At the DFT (PBEsol) level, ordered LiTlS<sub>0.5</sub>Se<sub>1.5</sub> in C2 (remark: doubtful) shows an average electronic part of the relative permittivity of 7.805 and a mean long-wavelength refractive index of 2.794.
At the DFT-LDA level, Ba<sub>2</sub>SrCaTa<sub>2</sub>O<sub>9</sub> in P-3m1 shows an average electronic part of the relative permittivity of 4.551, a mean long-wavelength refractive index of 2.133 and a Δn (n<sub>e</sub> − n<sub>o</sub>) of -0.033.
At the r2SCAN+D3(BJ)-ATM level, In2Al3PAs4 in I-4m2 shows an average electronic part of the relative permittivity of 9.259 and a mean long-wavelength refractive index of 3.043.
At the DFT (PBEsol) level, ordered Zn<sub>2</sub>Si<sub>0.5</sub>Ge<sub>0.5</sub>O<sub>4</sub> in F-43m shows an average electronic part of the relative permittivity of 4.320, a mean long-wavelength refractive index of 2.078 and a Δn (n<sub>e</sub> − n<sub>o</sub>) of 0.000.
Experiment gives GeO2 (P42/mnm) an electronic permittivity of 4.4 (along c). Experiment gives GeO2 (amorphous) a refractive index of 1.607 (at 589 nm). According to DFT (PBEsol), GeO<sub>2</sub> in C2/c has an average electronic part of the relative permittivity of 3.300 and a mean long-wavelength refractive index of 1.817.
At the DFT (PBEsol) level, ordered Cs<sub>1.5</sub>Rb<sub>0.5</sub>AuP in Pm (remark: doubtful) shows an average electronic part of the relative permittivity of 7.377 and a mean long-wavelength refractive index of 2.716.
According to DFT (PBEsol), ordered Ga<sub>0.75</sub>Al<sub>0.25</sub>P<sub>0.5</sub>As<sub>0.5</sub> in Fmm2 (+1.8% shear deformation between [010] and [001]) (remark: doubtful) has an average electronic part of the relative permittivity of 11.11 and a mean long-wavelength refractive index of 3.334.
At the r2SCAN+D3(BJ)-ATM level, CdBe<sub>7</sub>S<sub>5</sub>Se<sub>3</sub> in P3m1 shows an average electronic part of the relative permittivity of 5.317, a mean long-wavelength refractive index of 2.306 and a Δn (n<sub>e</sub> − n<sub>o</sub>) of 0.050.
According to r2SCAN meta-GGA, Ba<sub>3</sub>SrNb<sub>2</sub>O<sub>9</sub> in P-3m1 has an average electronic part of the relative permittivity of 4.227, a mean long-wavelength refractive index of 2.056 and a Δn (n<sub>e</sub> − n<sub>o</sub>) of -0.082.
According to DFT (PBEsol), CaPb<sub>2</sub>SnTe<sub>4</sub> in P4/mmm (+1.2% (001) biaxial strain) (remark: doubtful) has an average electronic part of the relative permittivity of 24.25 and a mean long-wavelength refractive index of 4.925.
At the r2SCAN meta-GGA level, Ra4AsP3H4 in R3m (remark: doubtful) shows an average electronic part of the relative permittivity of 5.666 and a mean long-wavelength refractive index of 2.380.
At the DFT (PBEsol) level, 2H-barium nickelate in P63/mmc ((0001) biaxial strain, ε = +1%) (remark: doubtful) shows an average electronic part of the relative permittivity of 6.231 and a mean long-wavelength refractive index of 2.496.